Within DFT-PBE, LuSbO4 in P21212 is found to have a me* of 0.34 m0.
Within PBE0@PBE, Na2TaNbO6 in P4/mmm (biaxial ε∥ = -3%, (001) plane) is found to have a calculated band gap of 4.38 eV.
Within DFT-r2SCAN, NBT (NaBiTi2O6) in R3 (+1.6% [0001] uniaxial strain) is found to have a calculated band gap of 3.13 eV. Measurements on unstrained NaBiTi2O6 (alloy, R3c) find a band gap of 3.26 eV (diffuse reflectance).
IrCoSi in Pm was studied in r2SCAN+rVV10 (remark: doubtful), where its volume per atom equals 12.2 Å³/atom.
Pt3Pd3Si2 in Pmmm was studied in PET-OMat-S (machine-learned potential), where its K0 equals 198 GPa.
Ti3Ru5 in Im-3m was studied in DFT (LDA), where its density of states N(E) averaged over approximately EF ± 0.2 eV equals 1.067 states/eV per atom, its spin polarisation in the vicinity of the Fermi level equals -10.19 % and its largest atomic spin magnetic moment equals 0.697 μB.
Within PBE+D3(BJ), hafnium trisulphide (HfS3) in P21/m (biaxial ε∥ = +3%, (001) plane) is found to have a strain energy per atom of 15.61 meV/atom and an average of the two in-plane principal stresses (tension taken as positive) of 4.103 GPa.
Within PET-OMAD-S (machine-learned potential), TaRu in P4/mmm (+1.2% uniaxial strain along [100]) is found to have a strain energy per atom of 1.385 meV/atom and a uniaxial stress σ (positive in tension) of 2.365 GPa.